First-principles data

CoFe₃B₂(110) slab (Fmm2), 8.8 Å thick film; LDA; net magnetic moment μ: 1.0 Bohr magnetons per atom
TaNb3N4 (Imm2), neutral Nb vacancy (site 2 of 2), 32-atom cell; r2SCAN; average DOS within approximately ±0.4 eV of the Fermi level: 0.230 states/eV per atom
HfTe₂ (P3̄m1), isolated sheet, 2 ML; LDA; workfunction: 5.0 eV
AlGa₃As₄ (Amm2), aluminum-site beryllium, 1/4 substitution; MACE-MPA-0 (machine-learned potential); ΔE_sub: 0.6 eV
tetragonal KHF₂, fluorine-site oxygen, 1/16 substitution; vdW-DF; net spin magnetic moment per cell: 1 Bohr magnetons; maximum local spin moment: 0.876 Bohr magnetons
Sn₄Pt(001) slab (Ccce), 6.4 Å thick film; PBE; workfunction: 4.1 eV [experimental value: Sn4Pt (orthorhombic Sn4Pt, Ccce): work function = 4.7 eV (film, (010) face, photoemission secondary electron cut-off)]
SnMg₈Si₂Ge (I4/mmm); PBE; density ρ: 2.689 g/cm3; average nearest-neighbor distance: 2.791 Å; a-axis length: 6.487 Å; unit-cell parameter c: 12.97 Å; mean nearest-neighbour (NN) distance of germanium for a coordination number of 8: 2.783 Å; mean nearest-neighbour (NN) distance of tin for a coordination number of 8: 2.882 Å
NiMgK₂F₆ (P4/mmm); LDA (remark: doubtful: it includes the strain energy of another functional's geometry); KNiF₃–KMgF₃ mixing energy (Pm3̄m endmembers as reference): -2.377 meV atom⁻¹
Ge₂SSe (P2₁/m), isolated sheet, thickness 1 layer; PBE (remark: doubtful: it includes the strain energy of another functional's geometry); ΔEf: -0.2 eV atom⁻¹
Sn4PbGeTe6 (C2/m); LDA; V/N: 30 Å³ per atom
TaNb (Cmme), (010) surface, 7.0 Å film; PW91 (remark: doubtful: it includes the strain energy of another functional's geometry); surface energy per unit area: 2.2 J/m^2
Cd2SSe (R3m), neutral Se vacancy (site 1 of 2), 32-atom cell, from the pure elements; PBEsol; E_f: 2.6 eV
Mg2CdZnO4 (P3m1), (11-20) surface, 8.3 Å film; PBEsol; ionization potential: 5.7 eV
AlGaCu₂S₄ (I4̄), ε_biaxial = +2.25%, strain plane (001); optB88-vdW; calculated max. energy gap near EF: 1.199 eV; calculated energy gap between occupied and unoccupied states: 1.199 eV
Zr₃CN₂ (I4/mmm), nitrogen-site boron, 1/10 substitution; WC; average DOS within approximately ±0.4 eV of the Fermi level: 0.253 states/eV per atom
Al₆As₄BiSb (C222); PBE+D3(BJ) (remark: doubtful: it includes the strain energy of another functional's geometry); Al₃As₂Bi–Al₃As₂Sb mixing energy (I4̄m2 endmembers as reference): 0.590 meV atom⁻¹
VTiSi2 (Cmmm); r2SCAN; average DOS within approximately ±0.4 eV of the Fermi level: 0.640 states/eV per atom
MoWN₂ (Pmm2), neutral missing nitrogen atom (next to 2 Mo and 4 W), 32-atom cell, chemical potentials of the pure elements; PET-OMAD-S (machine-learned potential); E_f: 0.9 eV
wurtzite AlAs(101̄0) slab (P6₃mc), 13.9 Å thick film; r2SCAN+D4; electron affinity (EA): 3.8 eV [experimental value: AlAs (F-43m): electron affinity = 3.5 eV (300 K)]
BiSbTe₃ (C2/m), isolated sheet, thickness 1 layer; HSE06@PBE; electron affinity (EA): 4.0 eV
Mo3ReS8 (Pmm2), neutral S-on-Mo antisite (site 3 of 3), 24-atom cell; rev-vdW-DF2; average DOS within approximately ±0.4 eV of the Fermi level: 0.405 states/eV per atom
In₄B₄N₄AsP₃ (P3m1); LDA (remark: doubtful: it includes the strain energy of another functional's geometry); InBNP–InBNAs mixing energy (P3m1 endmembers as reference): 0.199 meV atom⁻¹
ilmenite-type MgGeO₃(0001) slab (R3̄), 18.6 Å thick film; PBE; electron affinity (EA): 2.2 eV
Al₄Ni₃(001) slab (C2/m), 9.1 Å thick film; AM05 (remark: doubtful); average DOS within approximately ±0.2 eV of the Fermi level: 0.559 states/eV per atom